| Formula | Symmetry | Case | Method | Remark | Result | expt. |
|---|---|---|---|---|---|---|
| cubic hafnium(IV) nitride | - | - | HSE06 | - | atomic volume 10.7 Å^3/atom | volume = 10.75 Å³/atom (diffraction) |
| Cd3Zn2SeTe4 | I-4m2, no. 119 | - | r2SCAN+rVV10 | - | atomic volume 30.6 Å^3/atom | - |
| NbNi2 | Immm, no. 71 | +2.4% biaxial strain in the (001) plane | MS1 | - | computed bandgap energy 0.00 eV | - |
| Ca2Cu2SiGe | P-6m2, no. 187 | - | vdW-DF-cx | doubtful: it relaxed to a cell whose proportions differ from the given one's by over 8%; without LO-TO splitting | highest Γ-point phonon frequency 295 cm-1 | - |
| CuAlSSe | Cc, no. 9 | - | SevenNet-0 (machine-learned potential) | - | θD^el 305.5 K | - |
| SnGe4Si | P3m1 | - | GFN1-xTB (tight binding) | - | shear modulus (VRH average) 29.98 GPa; VRH Young's modulus 78.30 GPa; c11 107.1 GPa; c12 46.17 GPa; c13 43.89 GPa; c33 123.6 GPa | - |
| Sr2PbS3 | P-3m1, no. 164 | - | r²SCAN | - | atomic volume 27.4 Å^3/atom | - |
| TiAs2S6 | R3, no. 146 | -0.75% biaxial strain in the (0001) plane | rVV10 | - | wavenumber of the lowest-lying optical phonon at the Brillouin zone centre (negative if imaginary) 85.83 cm-1 | - |
| TaW2Ru | C2/m, no. 12 | - | r²SCAN | - | computed bandgap energy 0.00 eV | - |
| magnesium selenide | R3m, no. 160 | +2% uniaxial strain along [1-100] | revTPSS | - | atomic volume 26.7 Å^3/atom | - |
| La2NiC2 | I4/mmm, no. 139 | - | r²SCAN | - | formation energy per atom -0.15 eV atom⁻¹ | - |
| Pd2Au2Sn | I4/mmm, no. 139 | on the lattice of Pd2Au2Al | r²SCAN | - | phonon resistivity ρph perpendicular to c at room temperature 5.854 μΩ cm; 300 K lattice-scattering resistivity along c 6.480 μΩ cm; electron-phonon coupling constant λ 0.258; average distance an electron travels between collisions at room temperature 18.25 nm | - |
| Cd5STeSe3 | P1 | - | PET-OMAD-S (machine-learned potential) | - | bulk modulus B0 50 GPa | - |
| CsAlS2 | Ama2 | - | PBEsol | - | average high-frequency dielectric constant 3.307; polarization-averaged long-wavelength refractive index 1.819 | - |
| Hf4ZrN4 | I4/m, no. 87 | - | r²SCAN | without LO-TO splitting | highest Γ-point phonon frequency 532 cm-1 | - |
| Hg3Al3S3I2Br | P31m, no. 157 | - | PBEsol | - | vL (polycrystal) 2.407 km/s; polycrystalline shear wave velocity 1.342 km/s; θD^el 146.4 K | - |